DFT results

Compound; Symmetry; Case; experiment; Method; Remark; Result
4H-SiC; -; (0001) biaxial strain, ε = +1.5%; -; PET-OMat-S (machine-learned potential); -; lowest ω_opt(Γ) (< 0 if imaginary) 192.1 1/cm
tetragonal MgLa2TiO6; P4/mmm, No. 123; -; -; SevenNet-l3i5 (machine-learned potential); -; lowest ω_opt(Γ) (< 0 if imaginary) -114.6 1/cm
InS; -; sheet; -; PET-OMat-S (machine-learned potential); -; lowest ω_opt(Γ) (< 0 if imaginary) 35.58 1/cm
rhombohedral B2NP; R3m, No. 160; (0001) biaxial strain, ε = +1%; -; DFT-LDA; -; lowest ω_opt(Γ) (< 0 if imaginary) 292.5 1/cm
orthorhombic Mg5ZnO6; Cmmm, No. 65; (001) plane strained biaxially by +1%, remaining dimensions unchanged; -; GGA-PBEsol; -; "lowest ω_opt(Γ) (< 0 if imaginary) 163.8 1/cm; ⟨ε_∞⟩ 3.538; orientationally averaged refractive index in the long-wavelength limit 1.881"
orthorhombic YTaO4; Cmmm, No. 65; -; -; GGA-PBE; -; "lowest ω_opt(Γ) (< 0 if imaginary) -128.3 1/cm; ⟨ε_∞⟩ 4.830; orientationally averaged refractive index in the long-wavelength limit 2.198"
1T-SnS2; -; (0001) biaxial strain, ε = +1%; -; DFT-LDA; -; lowest ω_opt(Γ) (< 0 if imaginary) 200.6 1/cm
cubic KF; Fm-3m, No. 225; (001) plane strained biaxially by +2.4%, remaining dimensions unchanged; -; r2SCAN meta-GGA; -; lowest ω_opt(Γ) (< 0 if imaginary) 161.9 1/cm
tetragonal Al2AsBi; P-4m2, No. 115; -; -; GGA-PBEsol; -; lowest ω_opt(Γ) (< 0 if imaginary) 53.37 1/cm
RhCu3; Cmmm; -; -; PET-OMAD-S (machine-learned potential); -; lowest ω_opt(Γ) (< 0 if imaginary) 89.01 1/cm
rhombohedral Sc2O3; R3m, No. 160; -; -; SevenNet-0 (machine-learned potential); -; lowest ω_opt(Γ) (< 0 if imaginary) 132.1 1/cm
trigonal ordered HgS0.5Te0.5; P3m1, No. 156; (0001) biaxial strain, ε = -0.5%; -; Stillinger-Weber (force field); -; lowest ω_opt(Γ) (< 0 if imaginary) 45.09 1/cm
cubic ordered Sc0.25Ga0.75N; Pm-3m, No. 221; (110) plane strained biaxially by +1.5%, remaining dimensions unchanged; -; GFN1-xTB (tight binding); -; lowest ω_opt(Γ) (< 0 if imaginary) 94.95 1/cm
monoclinic ordered Sn0.125Si0.875C; Pm, No. 6; strained +2.25% in shear between [010] and [001]; -; GGA-PBE; -; "lowest ω_opt(Γ) (< 0 if imaginary) 120.7 1/cm; ⟨ε_∞⟩ 7.518; orientationally averaged refractive index in the long-wavelength limit 2.742"
Au4NF; P-43m; at 5 GPa; -; GGA-PBEsol; -; lowest ω_opt(Γ) (< 0 if imaginary) 14.89 1/cm
PbF2; Fm-3m; -; electronic permittivity = 2.9 (fluorite, approximate value), refractive index = 1.7722 (at 550 nm, 293 K); GGA-PBE; -; "lowest ω_opt(Γ) (< 0 if imaginary) 94.13 1/cm; ⟨ε_∞⟩ 3.283; orientationally averaged refractive index in the long-wavelength limit 1.812; Δn (n_e − n_o) 0.000"
B2 ScAl; -; (001) biaxial strain, ε = -1.5%; -; r2SCAN meta-GGA; doubtful: differences from other cells or methods may come from unequal k-meshes, smearings or other settings; lowest ω_opt(Γ) (< 0 if imaginary) 292.3 1/cm
rhombohedral PbSc2B2S7; R32, No. 155; -; -; MACE-MPA-0 (machine-learned potential); -; lowest ω_opt(Γ) (< 0 if imaginary) -38.73 1/cm
hexagonal diamond Si; -; -; -; GGA-PBE; -; lowest ω_opt(Γ) (< 0 if imaginary) 102.0 1/cm
cubic BaZrO3; -; (110) biaxial strain, ε = +1.2%; -; PET-MAD-S 1.6+D3(BJ) (machine-learned potential); -; lowest ω_opt(Γ) (< 0 if imaginary) 96.31 1/cm
GeC; P3m1; -4.5% biaxial strain in the (0001) plane, other dimensions held; -; GGA-PBEsol; -; "lowest ω_opt(Γ) (< 0 if imaginary) 56.75 1/cm; ⟨ε_∞⟩ 7.645; orientationally averaged refractive index in the long-wavelength limit 2.765; Δn (n_e − n_o) 0.140"
trigonal Te; -; -; -; DFT-LDA; -; lowest ω_opt(Γ) (< 0 if imaginary) 82.82 1/cm
ZrSe2; -; sheet; -; GGA-PBE; -; lowest ω_opt(Γ) (< 0 if imaginary) 94.40 1/cm
tetragonal K3TaBi2O9; P4/mmm, No. 123; -; -; PET-OMat-S (machine-learned potential); -; lowest ω_opt(Γ) (< 0 if imaginary) -214.3 1/cm